First-principles data

GeSb4S7 (P-3m1)
functional: r²SCAN+rVV10 and r²SCAN
average high-frequency dielectric constant ε_∞: 17.24

In3AlSb4 (P-43m)
functional: r²SCAN+rVV10 and r²SCAN
average high-frequency dielectric constant ε_∞: 13.34

Ag2HgSiSe4 (I-42m)
functional: r²SCAN+rVV10 and r²SCAN
average high-frequency dielectric constant ε_∞: 9.09

strontium aluminum oxide (SrAl2O4) (P6122)
functional: r2SCAN
average high-frequency dielectric constant ε_∞: 2.76

wolframite-type GaNbO4
functional: r2SCAN
average high-frequency dielectric constant ε_∞: 5.00
average total dielectric constant (electronic + ionic): 24.1
average polar optical phonon energy ħω_po: 83 meV
mean phonon frequency: 48 meV

barium titanium oxide (Ba3TiO5) (I4/mcm)
functional: r2SCAN
average high-frequency dielectric constant ε_∞: 3.90

La2AgCuO2S2 (P-4m2)
functional: r2SCAN
average high-frequency dielectric constant ε_∞: 6.39

cadmium zinc oxide (CdZnO2) (P-4m2)
functional: r2SCAN
average high-frequency dielectric constant ε_∞: 6.34

mercury zinc sulfide (Hg2ZnS3) (P3m1)
functional: r2SCAN
average high-frequency dielectric constant ε_∞: 8.47

β-MoSi2
functional: r2SCAN
average high-frequency dielectric constant ε_∞: 25.53

Ge2Sb2Se5 (P-3m1)
functional: r²SCAN+rVV10 and r²SCAN
average high-frequency dielectric constant ε_∞: 28.04

barium palladium sulfide (BaPdS2) (Cmcm)
functional: r²SCAN+rVV10 and r²SCAN
average high-frequency dielectric constant ε_∞: 7.04

wurtz-stannite Cu2HgSiSe4
functional: r2SCAN
average high-frequency dielectric constant ε_∞: 10.50

high-temperature BaSiO3
functional: r2SCAN
average high-frequency dielectric constant ε_∞: 2.80
average total dielectric constant (electronic + ionic): 12.3
average polar optical phonon energy ħω_po: 39 meV
mean phonon frequency: 52 meV
measured: static permittivity = 11.1 (polycrystal, 92.4% dense, Hakki-Coleman resonator)

mercury cadmium telluride (HgCd2Te3) (Cc)
functional: r²SCAN+rVV10 and r²SCAN
average high-frequency dielectric constant ε_∞: 9.21

BiSb3Te6 (R-3m)
functional: r²SCAN+rVV10 and r²SCAN
average high-frequency dielectric constant ε_∞: 33.24

Sr2MgGe2O7 (P-421m)
functional: r2SCAN
average high-frequency dielectric constant ε_∞: 2.90
average total dielectric constant (electronic + ionic): 8.8
average polar optical phonon energy ħω_po: 49 meV
mean phonon frequency: 44 meV
measured: static permittivity = 8.56 (polycrystal, microwave dielectric measurement)

InSiTe3 (P-31m)
functional: r2SCAN
average high-frequency dielectric constant ε_∞: 11.00
average total dielectric constant (electronic + ionic): 17.3
average polar optical phonon energy ħω_po: 17 meV
mean phonon frequency: 18 meV

copper gold gallium telluride (CuAuGa2Te4) (I-4)
functional: r²SCAN+rVV10 and r²SCAN
average high-frequency dielectric constant ε_∞: 13.42

BiSbTe3 (R3m)
functional: r²SCAN+rVV10 and r²SCAN
average high-frequency dielectric constant ε_∞: 29.45

calcium oxide (CaO2) (I4/mmm)
functional: r2SCAN
average high-frequency dielectric constant ε_∞: 3.20

CeHf3O8 (P-1)
functional: r2SCAN
average high-frequency dielectric constant ε_∞: 5.10
average total dielectric constant (electronic + ionic): 23.7
average polar optical phonon energy ħω_po: 70 meV
mean phonon frequency: 43 meV

CuPtPS2 (Cmc21)
functional: r2SCAN
average high-frequency dielectric constant ε_∞: 17.58

barium titanium oxide (BaTi2O5) (C2/m)
functional: r2SCAN
average high-frequency dielectric constant ε_∞: 5.08

Ho2OSeF2 (P63/m)
functional: r2SCAN
average high-frequency dielectric constant ε_∞: 4.42

Sb2TeSe2 (R-3m)
functional: r²SCAN+rVV10 and r²SCAN
average high-frequency dielectric constant ε_∞: 27.07

Ba3SrTa2O9 (P-3m1)
functional: r2SCAN
average high-frequency dielectric constant ε_∞: 4.10

Sr12Al14O33 (I-4)
functional: r2SCAN
average high-frequency dielectric constant ε_∞: 2.70

WSeS (P-3m1)
functional: r2SCAN
average high-frequency dielectric constant ε_∞: 11.20
average total dielectric constant (electronic + ionic): 11.3
average polar optical phonon energy ħω_po: 29 meV
mean phonon frequency: 29 meV

Ag2ZnSiTe4 (I-42m)
functional: r²SCAN+rVV10 and r²SCAN
average high-frequency dielectric constant ε_∞: 9.73

MgHg2Cd2Te5 (I-4m2)
functional: r²SCAN+rVV10 and r²SCAN
average high-frequency dielectric constant ε_∞: 8.81

Ag2InGaTe2Se2 (C2)
functional: r²SCAN+rVV10 and r²SCAN
average high-frequency dielectric constant ε_∞: 8.92